DFT results

- NiPtFe (No. 156), -0.8% equibiaxial strain in (11$\bar{2}$0): MACE-MPA-0 (machine-learned potential) volume per atom 13.1 Å³ per atom
- Zn2TiSnO6 (R3), +1.5% uniaxial strain along [0001]: PBEsol volume per atom 10.8 Å³ per atom
- In$_6$As$_5$N (No. 157), -1.2% equibiaxial strain in (0001): PBEsol volume per atom 25.1 Å³ per atom
- TiTaSi$_2$ (No. 65): PET-OMAD-S (machine-learned potential) volume per atom 15.0 Å³ per atom
- PbGeO2 (Cm), at 2 GPa: LDA volume per atom 15.4 Å³ per atom
- Ta$_2$SSe$_3$ (No. 160), -3% equibiaxial strain in (0001): PBE+D3(BJ) volume per atom 19.6 Å³ per atom
- WMoS2Se2 (P3m1): PBE+D3(BJ) volume per atom 18.5 Å³ per atom
- NbTaAg$_2$O$_6$ (No. 146), +4.5% equibiaxial strain in (0001): PBEsol volume per atom 12.5 Å³ per atom
- Cs2AuInI6 (P4/mmm): MACE-MPA-0 (machine-learned potential) volume per atom 43.9 Å³ per atom
- MnFe$_2$ (No. 139), ε_[110] = -3%, uniaxial: PET-OMat-S (machine-learned potential) volume per atom 11.0 Å³ per atom
- PtRu$_5$ (No. 187): MACE-MPA-0 (machine-learned potential) volume per atom 14.1 Å³ per atom
- Al$_2$GaInP$_4$ (No. 6): PBEsol volume per atom 21.5 Å³ per atom
- HgMgSeTe (No. 160): PET-OMAD-S (machine-learned potential) volume per atom 30.5 Å³ per atom
- Pt$_3$PdSi$_4$ (No. 38), ε_[010] = -1%, uniaxial: PBEsol volume per atom 14.2 Å³ per atom
- orthorhombic TiCaO$_3$ (No. 62), +1% equibiaxial strain in (001): SevenNet-l3i5 (machine-learned potential) volume per atom 11.6 Å³ per atom; vs measured: unstrained TiCaO3 (Pnma): volume 11.17 Å³/atom (diffraction)
- 33R-SiC (No. 160), ε_[11$\bar{2}$0] = +1.5%, uniaxial: r²SCAN volume per atom 10.4 Å³ per atom; vs measured: unstrained SiC (P3m1): volume 10.33 Å³/atom (diffraction)